Task: estimate the PBE+D3(BJ) result for lonsdaleite (C).
Answer: computed VBM–CBM gap 3.31 eV
Experiment gives C (diamond, Fd-3m) a band gap of 5.48 eV (0 K).

Q: What does PBE give for CrMoC2 (#25)?
A: The computed VBM–CBM gap is 0.00 eV.

Task: estimate the AM05 result for rock-salt NaBr (#225) (external pressure of 6 GPa).
Answer: computed VBM–CBM gap 4.67 eV
In the lab, NaBr (Fm-3m) at ambient pressure shows a band gap of 7.1 eV.

Task: estimate the HSEsol result for LaBiAl2O6 (#121) (external pressure of 1.5 GPa).
Answer: computed VBM–CBM gap 3.60 eV

Q: What does PBE give for HfPtSSe3 (P3m1) (remark: doubtful: so small a gap may close between the k-points)?
A: The computed VBM–CBM gap is 0.02 eV.

Task: estimate the HSE06 result for SbI3 (#173).
Answer: computed VBM–CBM gap 1.40 eV
As measured, SbI3 (R-3) has a band gap of 2.2 eV.

Q: What does PBE give for Sb10Te3 (#166) (ε_biax = -1.5% in the (0001) plane)?
A: The computed VBM–CBM gap is 0.00 eV.

Q: What does PBE give for GaBNP (P3m1) (at 5 GPa)?
A: The computed VBM–CBM gap is 0.54 eV.

Q: What does PBEsol give for WZ AlAs?
A: The computed VBM–CBM gap is 1.62 eV.
Measurements on AlAs (F-43m) find a band gap of 2.16 eV (298 K).

Q: What does r²SCAN give for ScBiAl2O6 (#155)?
A: The computed VBM–CBM gap is 2.96 eV.

Task: estimate the HSE06@PBE result for GaAl2N3 (Cm) (Cm order with 50% unlike pairs).
Answer: computed VBM–CBM gap 4.71 eV
Measurements on GaAl2N3 (alloy, P63mc) find a band gap of 4.87 eV (film, optical transmittance and reflectance).

Q: What does HSE06 give for ScGaSb2 (#156)?
A: The computed VBM–CBM gap is 0.99 eV.

Q: What does HSE06 give for Ba2In2O5 (#46)?
A: The computed VBM–CBM gap is 2.10 eV.
In experiments on Ba2In2O5 (Ima2), the optical gap is 2.94 eV (at an unstated temperature, by diffuse reflectance spectroscopy, on a polycrystal).

Task: estimate the PBE0 result for SnS2 (I-42d).
Answer: computed VBM–CBM gap 3.35 eV
In experiments on SnS2 (P-3m1), the band gap is 2.17 eV.

Task: estimate the GW (G0W0 from PBE) result for SnO2 (#152).
Answer: computed VBM–CBM gap 2.93 eV
Measurements on SnO2 (P42/mnm) find a band gap of 3.6 eV (n-type).

Q: What does HSE06 give for InGaAs2 (P3m1) (-0.75% biaxial strain in the (11-20) plane)?
A: The computed VBM–CBM gap is 0.44 eV.
Measurements on Ga0.5In0.5As (alloy, F-43m) find a band gap of 0.72 eV (polycrystal, 300 K, direct, n = 5e16 to 2.5e18 cm-3, photoconductivity).

Q: What does PBE give for an atomically thin sheet of BP?
A: The computed VBM–CBM gap is 0.90 eV.

Task: estimate the PBE0 result for Al4PAs3 (#25) (in the unit cell of Ga4PAs3).
Answer: computed VBM–CBM gap 2.64 eV

Task: estimate the PBE result for chalcopyrite CuGaSe2 (I-42d) (-1.5% biaxial strain in the (001) plane) (remark: doubtful: the gap is so narrow that the bands may be crossed or inverted).
Answer: computed VBM–CBM gap 0.07 eV
Measurements on unstrained CuGaSe2 (chalcopyrite, I-42d) find a band gap of 1.68 eV.

Q: What does PBE give for Ni2Al5 (#166) (ε_biax = -0.8% in the (0001) plane)?
A: The computed VBM–CBM gap is 0.00 eV.

Task: estimate the r2SCAN+D3(BJ) result for 2H beta-GaSe (ε_biax = +1.6% in the (0001) plane).
Answer: computed VBM–CBM gap 1.09 eV
In experiments on unstrained GaSe (P63/mmc), the band gap is 2.0 eV.

Task: estimate the PBE result for HfZrNb2O8 (#25) (ε_biax = +1% in the (001) plane).
Answer: computed VBM–CBM gap 0.00 eV

Q: What does HSE06@PBE give for InAl3NAs3 (#8) (ε_biax = +3% in the (001) plane)?
A: The computed VBM–CBM gap is 1.02 eV.

Q: What does HSE06@PBE give for a sheet of HfZrSe4?
A: The computed VBM–CBM gap is 1.32 eV.

Q: What does PBE+D3 give for La2AgCuSi2 (#187) (-0.8% uniaxial deformation along [0001])?
A: The computed VBM–CBM gap is 0.00 eV.

Task: estimate the GW (G0W0 from PBE) result for ZnSe (ε_biax = -1% in the (001) plane).
Answer: computed VBM–CBM gap 2.37 eV
Experimentally, unstrained ZnSe (F-43m) has a band gap of 2.58 eV (298 K, direct).

Q: What does PW91 give for HfSiO4 (F-43m)?
A: The computed VBM–CBM gap is 4.86 eV.
In experiments on HfSiO4 (amorphous), the band gap is 6.0 eV.

Task: estimate the PBE result for La4Y2O9 (C2/m) (at 5 GPa).
Answer: computed VBM–CBM gap 3.81 eV

Task: estimate the PBEsol result for Ti3SiO8 (#65) (sheared by +1.2% between the [010] and [100] axes).
Answer: computed VBM–CBM gap 1.54 eV

Q: What does PBEsol give for Cd2HgS3 (#119) (ε_biax = +1% in the (001) plane)?
A: The computed VBM–CBM gap is 0.39 eV.

Task: estimate the SCAN result for B2NP (R3m).
Answer: computed VBM–CBM gap 0.41 eV

Q: What does HSE06 give for rhombohedral Bi2Se3 (R-3m)?
A: The computed VBM–CBM gap is 0.56 eV.
Experiment gives it a band gap of 0.28 eV (tetradymite type).